Simulation summary

Ir3Si (103) surface (I4/mcm); r2SCAN meta-GGA; surface energy per unit area 2.75 J m⁻²
GeTe2 (I-42d); a photodiode's simulation (drift-diffusion, with HSE06's gap and carriers and r²SCAN+rVV10's spectrum) (remark: for evenly absorbed light, since the calculation absorbs none); bandwidth (BW) as a photodiode 4.60 GHz; photocurrent density at saturation 951.2 A/cm²
Ba2La2Se5 (Cmce); r²SCAN+rVV10; formation enthalpy -2.38 eV atom⁻¹
La3ZnO (Cmcm); r²SCAN+rVV10; magnetic moment per atom 0.00 Bohr magnetons per atom
Na6WP4 (P63mc), temperature: 600, bands: hse06, doping: 19; Boltzmann transport at a constant relaxation time (r²SCAN's bands fitted to HSE06's, with spin-orbit coupling); n-type Seebeck coefficient S (10¹⁹ cm⁻³, 600 K, CRTA) -520 uV/K; electron conductivity effective mass at 600 K and a carrier concentration of 10¹⁹ cm⁻³ 2.60 m₀; n-type complexity factor Nv*K* at 600 K and n = 10¹⁹ cm⁻³ 1.2; n-type PF_max (600 K, τ = 10 fs) 17.9 μW/(cm K²); maximum n-type power factor along the best axis at 600 K (τ = 10 fs) 27.6 μW/(cm K²); n-type PF_best/PF_worst at 600 K and the optimal doping for the best axis 2.1
Rb2GeS3 (C2/m); r2SCAN meta-GGA; mass per unit volume 3.03 g cm⁻³; signed distance to the hull of all other phases (positive above) -29 meV per atom; energy of cohesion 3.49 eV atom⁻¹
PrZn2P2 (10-11) surface (P-3m1); r2SCAN meta-GGA; E_vac − EF 3.04 eV
KAs (P212121); HSE06 hybrid DFT; atomic volume 31.9 Å3/atom [observed: volume = 31.13 Å³/atom (293 K, diffraction)]
PbBi2Te4 (R-3m); r²SCAN+rVV10, Reuss's bound at 300 K; bulk modulus (Reuss bound) at 300 K calculated with r²SCAN 26.8 GPa [observed: bulk modulus = 41.5 GPa (powder, synchrotron X-ray diffraction in a diamond anvil cell)]
Cu4GeO4 (P42/n); r2SCAN meta-GGA; mass per unit volume 5.99 g cm⁻³; signed distance to the hull of all other phases (positive above) 90 meV per atom; energy of cohesion 4.28 eV atom⁻¹
CdInSbTe (R3m); strained cells' stresses (r²SCAN+rVV10); AMSET input longitudinal modulus 69 GPa
BaMnS2 (Pnma); r2SCAN meta-GGA; atomic volume 25.4 Å3/atom